* TiSiO4 (P-42_1m), fixed GeSiO4 cell: PBEsol calculated band gap 1.64 eV
* orthorhombic ZnSb (Pbca): PBEsol longest distance from Sb to its first shell of neighbours 2.852 Å
* sphalerite-type CdSe, +1% strain along [110], no Poisson relaxation: PBE0 calculated smallest direct gap 2.002 eV; vs lab value: unstrained CdSe (zincblende, F-43m): band gap = 1.67 eV
* TiZr2O6 (Immm), at 4 GPa: PBEsol lattice constant a 3.522 Å, lattice constant b 4.953 Å, lattice constant c 10.44 Å, density 5.952 g/cm³, mean distance to the nearest neighbour 2.104 Å, mean distance from the Ti site to its 8 nearest neighbours 2.099 Å
* Ge2SSe (Pmn2_1), +1.6% (010) biaxial strain, out-of-plane dimension fixed: rev-vdW-DF2 (remark: doubtful) mean electron mass 0.30 m_e
* NaSbO2 (P4mm), -1% (110) biaxial strain: PBEsol energy relative to the unstrained cell 1.437 meV/atom, mean in-plane stress, positive in tension -1.338 GPa
* Ti3C2F (P-4m2), +2.25% shear strain between [100] and [001]: PET-OMat-S (machine-learned potential) energy relative to the unstrained cell 0.418 meV/atom, shear stress 0.674 GPa
* HgZn3S2Se2 (Cm), ε_[100] = +1.5%, uniaxial: r²SCAN longest distance from Hg to its first shell of neighbours 2.628 Å, mean transverse strain -0.442 %
* Ga4TeSeS2 (P3m1): LDA elastic constant C33 39.78 GPa, elastic constant C44 12.29 GPa, Poisson's ratio (Hill average) 0.251
* Sr2GaBiO6 (Fm-3m), on the lattice of Sr2GaTaO6: PET-OMat-S (machine-learned potential) bulk modulus 179 GPa
* Hf2ZrNb2N5 (Immm), +1.5% (001) biaxial strain: PBEsol energy relative to the unstrained cell 8.068 meV/atom, mean in-plane stress, positive in tension 7.605 GPa
* Nd3Mn20Ge6 (Fm-3m): PBE energy of formation 0.16 eV/atom
* Pb5SSeTe3 (I4mm), +1.6% uniaxial strain along [001]: PBEsol calculated band gap 0.51 eV
* Fe2MnPt3Ni2 (Cmmm): r²SCAN (remark: doubtful: it includes the strain energy of another functional's geometry) energy of formation -0.29 eV/atom
* RuNiSi2 (P21), +0.8% uniaxial strain along [001]: PBEsol lattice constant a 4.550 Å, lattice constant b 4.589 Å, lattice constant c 4.596 Å, density 7.473 g/cm³, mean distance to the nearest neighbour 2.373 Å, shortest distance from Si to its first shell of neighbours 2.363 Å
* BiSbSTe2, 2D sheet: PBEsol lattice constant a 4.167 Å, mean distance to the nearest neighbour 2.949 Å, height between the outermost atoms 6.904 Å, shortest distance from S to its first shell of neighbours 2.902 Å, longest distance from S to its first shell of neighbours 2.969 Å
* GaHO2, 2D sheet: PBE ionization energy 5.86 eV
* Ag (Fm-3m), ε_[110] = -1.5%, uniaxial: SCC-DFTB (tight binding) volume 19.2 Å³/atom; vs lab value: unstrained Ag (Fm-3m): volume = 17.05 Å³/atom (293 K, diffraction)
* Mn2SeTe (P2/m), ε_[001] = +3%, uniaxial: r²SCAN lattice constant a 3.967 Å, lattice constant b 3.969 Å, lattice constant c 5.803 Å, density 5.751 g/cm³, mean distance to the nearest neighbour 2.806 Å, shortest distance from Se to its first shell of neighbours 2.806 Å
* ScGa4BN6 (P3m1): LDA mean electron mass 0.25 m_e
* MgPbF4 (Pmn2_1): LDA volume 12.3 Å³/atom
* Cs2BrI (P4/mmm): PBEsol mean electron mass 0.36 m_e
* Sn3Si7 (Imm2): PBEsol volume 23.9 Å³/atom
* GeO2 (I4_1/amd): SevenNet-l3i5 (machine-learned potential) energy relative to the P41212 structure 70.97 meV/atom